rVV10 run on hP12-WB2 (P63/mmc) finished: formation energy = -0.27 eV/atom
B3LYP run on Cd3As2 (I41/acd) finished: formation energy = -0.20 eV/atom [lab value: formation enthalpy = -56.01 kJ/mol (emf of a molten-salt cell)]